PBEsol run on Mo7CrN8 [Pmm2], +2.4% biaxial strain in the (001) plane finished: volume per atom = 9.9 Å³ per atom
Stillinger-Weber (force field) run on ordered Hg₀.₅Zn₀.₅Se₀.₂₅Te₀.₇₅ [Pm], -1% biaxial strain in the (001) plane finished: volume per atom = 29.1 Å³ per atom
PBEsol run on Br1 Mn2 N1 [P3m1], on the lattice of Co2NBr (remark: doubtful) finished: avg. Fermi velocity vF = 2.020 10⁵ m/s, largest on-site spin moment = 2.388 μB
HSE06 run on GaBAsSb [R3m] finished: calculated band gap = 1.31 eV
HSE06@PBE run on Cd3 S2 Se1 [P3m1] finished: calculated band gap = 1.58 eV
Tersoff (force field) run on Ge5 Si1 [P-3m1] finished: lowest zone-centre optic mode frequency (negative when imaginary) = 53.85 cm⁻¹
PET-OMAD-S (machine-learned potential) run on Br1 Cl5 K6 [Cmmm] finished: formation energy per atom = -1.91 eV atom⁻¹
SevenNet-0 (machine-learned potential) run on In2Te3, sheet, +2.25% biaxial strain in its plane finished: E_strained − E_unstrained = 5.528 meV/atom, avg. in-plane σ2D (tension > 0) = 1.172 N/m
rigid-ion Morse (force field) run on O6 Sn1 Ti1 Zn2 [R3], +1% uniaxial strain along [0001] finished: volume per atom = 10.6 Å³ per atom
PBE+U run on Rb2Sb2Ni2O7 [P-3m1] finished: a-axis lattice constant = 5.861 Å, c-axis length = 8.595 Å
PBEsol run on Br1 P1 Zn2, two-dimensional crystal, +1.5% uniaxial strain along a shortest lattice vector, other dimensions held (remark: doubtful) finished: E_vac − E_VBM = 4.30 eV
PBE run on Nb5CrRu10B4 [P4/m] finished: formation energy per atom = -0.40 eV atom⁻¹
PET-OMat-S (machine-learned potential) run on ordered W₀.₅Mo₀.₅N [P3m1], -2.4% biaxial strain in the (0001) plane, other dimensions held finished: E_strained − E_unstrained = 34.09 meV/atom, mean biaxial stress (tension positive) = -23.51 GPa
PW91 run on Cd2 Te3 Zn1 [Imm2], -1% biaxial strain in the (010) plane finished: conduction-band effective mass = 0.07 m_0
r2SCAN run on Ag1 Ge1 Li1 S3 [P2₁] finished: mh* (harmonic average over directions) = 1.675 m_0
rSCAN run on Al2 Ba1 O6 Zr1 [P4/mmm] (remark: doubtful: it includes the strain energy of another functional's geometry) finished: formation energy per atom = -3.23 eV atom⁻¹
PET-OMat-S (machine-learned potential) run on yttrium fluoride [Pm-3m], started as R32 finished: volume per atom = 20.9 Å³ per atom; vs measured: YF3 (Pnma): volume 11.95 Å³/atom (diffraction)
HSE06@PBE run on tin tetrachloride [P2/c], +2.4% biaxial strain in the (001) plane, other dimensions held finished: calculated band gap = 3.79 eV
r2SCAN run on S1 Te1 Ti1, two-dimensional crystal, +3% biaxial strain in its plane finished: E_strained − E_unstrained = 14.05 meV/atom, avg. in-plane σ2D (tension > 0) = 2.214 N/m
PBE run on Al4 Ba1 Pb1 Te8 [P422], +3% biaxial strain in the (001) plane finished: εzz (z normal to the (001) plane) = -1.282 %
rev-vdW-DF2 run on Ge2 Sc2 Se5 [P-3m1] finished: volume per atom = 23.5 Å³ per atom
PBE run on C2 Ir1 V2 [Cmcm] finished: largest on-site spin moment = 0.000 μB
r2SCAN run on CsLaTi2S6 [P-6m2], at 1.5 GPa finished: calculated band gap = 0.00 eV
PBEsol run on Al1 Ga5 N6 [P3m1], +0.8% biaxial strain in the (0001) plane finished: volume per atom = 11.3 Å³ per atom